Simulation summary

1. C₂PdRb₂ (space group P-3m1): HSE theoretical band gap 2.44 eV [measured: optical gap 2.77 eV (at the absorption edge's inflection point, at an unstated temperature, by diffuse reflectance, on a powder)]
2. KTi2OTe2 (space group P4/mmm): r²SCAN density 4.73 g/cm³, energy above competing phases -36 meV/atom, cohesive energy 4.61 eV/atom, states at Fermi level 0.28 per eV per atom